Computed values

Compound; Space group; System; expt.; Functional; Remark; Result
ordered Al0.5Ga0.5P; P-4m2; -; -; LDA (VWN); doubtful: it includes the strain energy of another functional's geometry; energy of mixing from AlP and GaP in the F-43m structure 4.361 meV/atom
TiPbSe3; P4mm; -; -; LDA; -; density of states within about 0.2 eV of the Fermi level 0.137 states/eV per atom
ordered ZnS0.5Te0.5; P3m1; -; -; GGA-PBEsol; without LO-TO splitting; highest zone-center phonon frequency 298 cm-1
ferroelectric LiNbO3; R3c; at 4 GPa; -; GGA-PBE; -; hole mass (harmonic mean over directions) 1.910 m_e
Al2ScN3; P-3m1; -; -; PET-MAD-S 1.6 (machine-learned potential); -; volume 9.2 Å³/atom
CuNb; P63/mmc; -; -; GGA-PBEsol; -; formation energy 0.60 eV/atom
Mg2BaP2; P-3m1; same cell size and shape as BaCd2P2; -; r²SCANh; -; calculated band gap 1.97 eV
zinc monoxide (ZnO); F-43m; -; ZnO (phase not stated): electron mass = 0.24 m_e (single crystal, bare mass, above LO phonon frequency, Faraday effect); LDA; -; mean electron effective mass 0.12 m_e
2H-copper aluminum dioxide; P63/mmc; -; -; WC; -; calculated band gap 1.97 eV
AlAg; P-3m1; -; -; PET-OMAD-S (machine-learned potential); -; "shear modulus (Hill average) 19.38 GPa; Young's modulus (Hill average) 54.58 GPa; elastic constant C11 133.5 GPa; elastic constant C12 79.76 GPa; elastic constant C13 77.87 GPa; elastic constant C33 157.8 GPa"
TaSiC2; R3m; -; -; GGA-PBEsol; -; formation energy 0.09 eV/atom
antifluorite dirubidium selenide; Fm-3m; -; volume = 42.97 Å³/atom (diffraction); GGA-PBEsol; -; volume 42.0 Å³/atom
NbAs; I41md; at 5 GPa; "NbAs (NbAs type, I41md) at ambient pressure: a = 3.452, c = 11.68 Å; NbAs (tetragonal, I41md) at ambient pressure: density = 7.93 g/cm³"; GGA-PBEsol; -; "lattice constant a 3.415 Å; lattice constant c 11.46 Å; density 8.344 g/cm³; mean distance to the nearest neighbour 2.581 Å; shortest distance from As to its first shell of neighbours 2.581 Å; longest distance from As to its first shell of neighbours 2.587 Å"
ordered InSb0.75As0.25; P-43m; -; -; HSE; doubtful: it includes the strain energy of another functional's geometry; energy of mixing from InAs and InSb in the F-43m structure 17.49 meV/atom
VWC2; P-3m1; -; -; r²SCAN; -; volume 9.9 Å³/atom
lanthanum trichloride (LaCl3); Fm-3m; -; LaCl3 (P63/m): formation enthalpy = -253.1 kcal/mol (298 K); SCAN; -; formation energy -2.46 eV/atom
AlNi2Sc; Fm-3m; -; -; GGA-PBEsol; -; "density of states within about 0.2 eV of the Fermi level 0.576 states/eV per atom; mean Fermi velocity 4.950 10⁵ m/s; shear modulus (Hill average) 63.51 GPa; Young's modulus (Hill average) 166.1 GPa; elastic constant C11 205.4 GPa; elastic constant C12 113.5 GPa"
Cs4ClF3; Pm-3m; -; -; LDA; -; hole mass (harmonic mean over directions) 1.216 m_e
ordered Mg0.5Hg0.5S; P-4m2; under biaxial strain of -1% in the (001) plane; -; SevenNet-l3i5 (machine-learned potential); -; volume 24.9 Å³/atom
ordered Mg0.5Cd0.5Se; P3m1; -; -; LDA+SOC; -; hole mass (harmonic mean over directions) 0.297 m_e
SnHgLu; F-43m; -; -; PET-OMAD-S (machine-learned potential); without LO-TO splitting; highest zone-center phonon frequency 124 cm-1
ordered Sn0.75Si0.25O2; Immm; -; -; GGA-PBEsol; -; bulk modulus 205 GPa
AlCu2; I4/mmm; -; -; PET-OMAD-S (machine-learned potential); -; volume 12.2 Å³/atom
AuCaSb; P63/mmc; -; -; GGA-PBEsol; -; calculated band gap 0.00 eV